Simulation summary

| Formula | Space group | System | Method | Remark | Result | experimental value |
|---|---|---|---|---|---|---|
| NaSnGaF6 | P312, No. 149 | - | PET-MAD-S 1.6 (machine-learned potential) | - | formation energy -2.76 eV atom⁻¹ | - |
| 1T-PtS2 | P-3m1 | - | rev-vdW-DF2 | - | computed band gap 0.37 eV | band gap 0.7 eV (powder, quoted from Hulliger) |
| Sn2HfO4 | P42/mbc, No. 135 | - | r2SCAN meta-GGA | - | theoretical density 6.615 g/cm^3; average distance from each atom to its closest neighbor 2.103 angstrom; a-axis lattice constant 8.765 angstrom; unit-cell edge length c 6.273 angstrom; average Hf-site bond length (6 nearest neighbors) 2.092 angstrom | - |
| RbCdYBrCl5 | P1, No. 1 | - | HSE06 hybrid DFT | - | theoretical density 2.921 g/cm^3; average distance from each atom to its closest neighbor 2.733 angstrom; a-axis lattice constant 6.918 angstrom; unit-cell edge length b 6.981 angstrom; unit-cell edge length c 7.354 angstrom; average distance d_avg from Br to the 2 nearest atoms 2.789 angstrom | - |
| Ca4P2IBr | P2/m, No. 10 | - | r2SCAN meta-GGA | - | average Ca-site bond length (6 nearest neighbors) 3.072 angstrom | - |
| CuCrSe2 | R3m | at 15 GPa | HSE12 | - | net spin moment 0.75 μ_B/atom | - |
| BaSrCdAs2 | Cmc21, No. 36 | -2% (001) biaxial strain | PET-OMat-S (machine-learned potential) | - | cell volume per atom 30.8 Å³ per atom | - |
| KMgSb | P4/nmm, No. 129 | - | DD-r2SCANH | - | computed smallest direct gap 2.298 eV | - |
| LaPdGaSi | R3m, No. 160 | - | PET-OMAD-S (machine-learned potential) | - | B0 94 GPa | - |
| Y3NiAl3Ge2 | P-62m | - | DFT (PBEsol) | - | density of states N(E) averaged over approximately EF ± 0.2 eV 0.499 states/eV per atom | - |
| PtPd2Zn | Pmmm | - | r2SCAN meta-GGA | - | theoretical density 13.46 g/cm^3; average distance from each atom to its closest neighbor 2.743 angstrom; a-axis lattice constant 3.876 angstrom; unit-cell edge length b 3.881 angstrom; unit-cell edge length c 3.882 angstrom; average Zn-site bond length (12 nearest neighbors) 2.743 angstrom | - |
| CsRbAuF6 | Cm | +3% biaxial strain in the (010) plane, other dimensions held | r2SCAN+SOC | - | computed band gap 0.00 eV | - |
| alpha-cristobalite silicon(IV) oxide | - | +1% (001) biaxial strain | Tersoff (force field) | - | strain energy 0.942 meV per atom; average in-plane stress (σxx + σyy)/2 (tensile > 0) 0.991 GPa | - |
| Nb4RuAlC2 | P-6m2, No. 187 | - | PET-OMat-S (machine-learned potential) | - | cell volume per atom 14.5 Å³ per atom | - |
| beta-PtO2 | Pnnm | -4.5% uniaxial strain along [001], other dimensions held | WC | without LO-TO splitting | top zone-centre optical mode 738 1/cm | unstrained PtO2 (α, P-3m1): highest zone-centre phonon 560 cm⁻¹ (Eg, highest of Raman-active modes only, Raman scattering) |
| GaAl3N3As | Pm, No. 6 | - | AM05 | - | density of states N(E) averaged over approximately EF ± 0.2 eV 0.075 states/eV per atom | - |
| TaNi6Sn | P4/mmm | - | DFT-LDA | - | density of states N(E) averaged over approximately EF ± 0.2 eV 0.581 states/eV per atom | - |
| HfSnO4 | I-4m2 | - | r2SCAN meta-GGA | - | lowest zone-center optical phonon frequency (negative if imaginary) 131.7 1/cm; mean κ_lat (T = 300 K) 21.60 W/m·K; phonon thermal conductivity perpendicular to the c-axis at 300 K 26.17 W/m·K; orientation-averaged phonon thermal conductivity at 300 K for isotopically pure material 21.88 W/m·K | - |
| ScZr2MgN | P4/mmm, No. 123 | +2.4% (001) biaxial strain | HISS | - | computed band gap 0.00 eV | - |
| Y2SiGeO7 | P21/m, No. 11 | - | SOGGA11 | - | average electronic part of the relative permittivity 3.235; directionally averaged long-wavelength refractive index 1.799 | - |
| ScZrMo4 | F-43m | - | PET-MAD-S 1.6 (machine-learned potential) | - | lowest zone-center optical phonon frequency (negative if imaginary) 154.3 1/cm | - |
| Au3InSb | P-6m2, No. 187 | - | vdW-DF3-opt1 | - | density of states N(E) averaged over approximately EF ± 0.2 eV 0.492 states/eV per atom | - |
| Pd8Zn | I4/mmm | - | HSE06 hybrid DFT | - | formation energy -0.23 eV atom⁻¹ | - |
| LiTa2NbO8 | Cm, No. 8 | - | HSE06 hybrid DFT | - | computed band gap 3.88 eV | - |